Computed values

In the lab, SrO (Fm-3m) shows a smallest direct gap of 5.79 eV (at X, at an unstated temperature, by optical measurements, on a single crystal).
Task: estimate the AM05 result for rock-salt strontium oxide (space group Fm3̄m, no. 225) (at 12 GPa).
Answer: theoretical lowest direct band-gap energy E_dir 3.147 eV

Q: What does TASK give for ordered Ga₀.₅In₀.₅S (space group R3m, no. 160) (cell parameters taken from ScInS₂) (remark: doubtful: a control may not isolate what it is meant to, or may not be quite as described)?
A: The theoretical lowest direct band-gap energy E_dir is 1.792 eV.

Q: What does HSE give for NbRu2Al (space group Fm-3m) (+0.5% uniaxial strain along [111]) (remark: doubtful)?
A: The theoretical lowest direct band-gap energy E_dir is 0.555 eV.

Q: What does HSE give for CsKS (space group F4̄3m, no. 216)?
A: The theoretical lowest direct band-gap energy E_dir is 3.414 eV.

Q: What does GW (G₀W₀@HSE06) give for LiZrRhSn (space group F4̄3m, no. 216)?
A: The theoretical lowest direct band-gap energy E_dir is 2.388 eV.

Q: What does HSE give for Mg4Zn2S3Se3 (space group P3m1) (on the lattice of Cd4Zn2S3Se3)?
A: The theoretical lowest direct band-gap energy E_dir is 2.918 eV.

Task: estimate the mBEEF result for CsRbLiInH₆ (space group P3m1, no. 156) (remark: doubtful: the cell isn't fully relaxed).
Answer: theoretical lowest direct band-gap energy E_dir 2.369 eV

Task: estimate the r2SCAN+D3(BJ) result for CdHgZn2S4 (space group I-4) (on the lattice of CdHgZn2Se4).
Answer: theoretical lowest direct band-gap energy E_dir 1.099 eV

Q: What does HSE give for ordered Sr₀.₅Ca₀.₅TiN₂ (space group P4mm, no. 99)?
A: The theoretical lowest direct band-gap energy E_dir is 1.970 eV.

Q: What does DD-r2SCANH give for BaTiNb₂O₈ (space group P3̄m1, no. 164)?
A: The theoretical lowest direct band-gap energy E_dir is 5.691 eV.

Q: What does r²SCAN give for ordered ZnS₀.₈Se₀.₂ (space group Cm, no. 8)?
A: The theoretical lowest direct band-gap energy E_dir is 2.425 eV.

Q: What does HSEsol give for SrBePH (space group P3m1) (on the lattice of CaBePH)?
A: The theoretical lowest direct band-gap energy E_dir is 3.035 eV.

In the lab, La2Se3 (I-43d) shows a band gap of 2.3 eV.
Task: estimate the HSE result for lanthanum(III) selenide (space group P3̄m1, no. 164).
Answer: theoretical lowest direct band-gap energy E_dir 2.629 eV

Experimentally, unstrained CeO2 (cubic fluorite, Fm-3m) has a smallest direct gap of 3.27 eV (powder, UV-vis absorption).
Task: estimate the r²SCAN result for ceria (CeO₂) (+1% isotropic strain within the (111) plane).
Answer: theoretical lowest direct band-gap energy E_dir 2.226 eV

Task: estimate the LC-ωPBE result for NaPSe₂ (space group R3̄m, no. 166).
Answer: theoretical lowest direct band-gap energy E_dir 5.608 eV

Q: What does DD-RSH-CAM give for CaZn₃SeTe₃ (space group R3m, no. 160) (at 6 GPa)?
A: The theoretical lowest direct band-gap energy E_dir is 3.163 eV.

Experimentally, Mg0.5Zn0.5O (alloy, P63mc) has a band gap of 4.5 eV (film).
Q: What does GGA-PBEsol give for ordered Mg₀.₅Zn₀.₅O (space group Cmmm, no. 65) (+1.5% isotropic strain within the (001) plane)?
A: The theoretical lowest direct band-gap energy E_dir is 1.956 eV.

In the lab, Hf3N4 (cubic Th3P4 type, I-43d) shows a band gap of 1.8 eV (nearly direct; spectroscopy combined with theory, soft X-ray spectroscopy).
Task: estimate the WC result for hafnium(IV) nitride (space group R3̄m, no. 166).
Answer: theoretical lowest direct band-gap energy E_dir 1.533 eV

Q: What does r²SCAN give for ZnGePAs (space group I2₁2₁2₁, no. 24)?
A: The theoretical lowest direct band-gap energy E_dir is 1.219 eV.

As measured, Ga2O3 (C2/m) has a smallest direct gap of 4.76 eV (β, monoclinic).
Q: What does HSE give for β-gallium oxide?
A: The theoretical lowest direct band-gap energy E_dir is 4.144 eV.

Task: estimate the GGA-PBEsol result for N₂H₈AtCl (space group F4̄3m, no. 216) (at 1.5 GPa).
Answer: theoretical lowest direct band-gap energy E_dir 3.772 eV

When HfSe2 (1T, P-3m1) at ambient pressure is measured, the smallest direct gap is 2.02 eV (reflectivity).
Q: What does HSE06+D3 give for hafnium diselenide (space group R3̄m, no. 166) (at 4 GPa)?
A: The theoretical lowest direct band-gap energy E_dir is 2.066 eV.

Task: estimate the rVV10 result for HfZr2S2Se4 (space group P3m1) (+1.5% biaxial strain in the (0001) plane).
Answer: theoretical lowest direct band-gap energy E_dir 0.940 eV

Experiment gives SrTiN2 (P4/nmm) a band gap of 1.63 eV (polycrystal, optical absorption edge).
Q: What does EV93 give for SrTiN2 (space group P4/nmm)?
A: The theoretical lowest direct band-gap energy E_dir is 1.000 eV.

Task: estimate the HSE result for Ge2SiN4 (space group Imma) (-1.5% biaxial strain in the (001) plane).
Answer: theoretical lowest direct band-gap energy E_dir 3.772 eV

Task: estimate the r²SCAN result for KCu₃O₂ (space group P2, no. 3).
Answer: theoretical lowest direct band-gap energy E_dir 1.256 eV

Task: estimate the r²SCAN result for ordered Sr₀.₅Ca₀.₅Se₃ (space group P4̄, no. 81) (cell parameters taken from SrCaS₆).
Answer: theoretical lowest direct band-gap energy E_dir 1.463 eV

Q: What does HISS+SOC give for Cd₄Zn₂Se₅Te (space group P3m1, no. 156) (at 1.5 GPa)?
A: The theoretical lowest direct band-gap energy E_dir is 0.781 eV.

Q: What does GGA-PBEsol give for Na₂TaBiO₆ (space group R3, no. 146) (-1.6% isotropic strain within the (0001) plane)?
A: The theoretical lowest direct band-gap energy E_dir is 1.816 eV.

Task: estimate the B1WC result for ordered Mg₀.₅Cd₀.₅S (space group R3m, no. 160).
Answer: theoretical lowest direct band-gap energy E_dir 2.854 eV

Q: What does HSE give for tetragonal LaVO4 (space group I41/amd)?
A: The theoretical lowest direct band-gap energy E_dir is 4.608 eV.

Q: What does TASK give for ordered Mg₀.₅Cd₀.₅GeP₁.₅As₀.₅ (space group P1, no. 1)?
A: The theoretical lowest direct band-gap energy E_dir is 2.137 eV.